DFT results

With DFT-HSE06, we obtain for Mg_Bi (6-fold site) in Bi3SbO7 [P-1, no. 2] (1/12 substitution) a calculated widest gap near the Fermi level of 2.584 eV, a calculated gap between filled and empty levels of 0.987 eV, a net spin moment of the cell of 1 μB and a largest spin moment on one atom of 0.162 μB. Experimentally, undoped Bi3SbO7 (P-1) has a band gap of 2.71 eV (powder, UV-vis diffuse reflectance).
With r2SCAN0, we obtain for Cu2ZnSnS4 (CZTS) [P-42c, no. 112] a calculated widest gap near the Fermi level of 2.173 eV and a calculated gap between filled and empty levels of 2.173 eV.
With DFT-HSE06, we obtain for P substituting for Se (site 3 of 3) in a sheet of Zr2SSe3 (1 in 18) (remark: doubtful: the k-mesh, or the interpolation on it, may be too coarse) a calculated widest gap near the Fermi level of 1.159 eV.
Calculations on AgCd2GaTe4 [I-42m, no. 121] with evGW0@r2SCAN yield a calculated widest gap near the Fermi level of 1.265 eV and a calculated gap between filled and empty levels of 1.265 eV.
Calculations on neutral Va_Te (site 1 of 2) in CaMo6Te6 [P-6, no. 174] (supercell size: 26 atoms) with PBE0 yield a calculated widest gap near the Fermi level of 1.014 eV and a calculated gap between filled and empty levels of 1.014 eV.
With r2SCAN+D3(BJ)-ATM, we obtain for a neutral O vacancy (5-fold site) in K2NaTa3O9 [P-3m1] (45-atom cell) a calculated widest gap near the Fermi level of 2.866 eV and a calculated gap between filled and empty levels of 0.000 eV.
With PBEsol+U, we obtain for Ca_Ti in ramsdellite-type titanium dioxide (Ca doping level: 25%) a calculated widest gap near the Fermi level of 1.826 eV and a calculated gap between filled and empty levels of 0.506 eV. As measured, undoped TiO2 (anatase, I41/amd) has a band gap of 3.2 eV (bulk).
With SCAN+rVV10, we obtain for a neutral P-on-Cd antisite in LaAgCdP2 [P3m1] (30-atom cell) a calculated widest gap near the Fermi level of 0.332 eV and a calculated gap between filled and empty levels of 0.000 eV.